Computed values

When Al2ZnSeTe3 in P1 is calculated with HSE06, the heat of formation is -0.69 eV atom⁻¹.
When a N-for-O substitution (2-fold site) in lithium metaniobate in Pm (site fraction 1/18) is calculated with HSE06, the calculated largest energy gap near the Fermi level is 2.047 eV, the calculated HOMO-LUMO gap is 2.047 eV, the net spin magnetization integrated over the cell is 1 μ_B and the largest on-site spin moment is 0.551 μ_B. As measured, undoped LiNbO3 (ferroelectric, congruent, R3c) has an optical gap of 3.94 eV (UV-VIS absorption).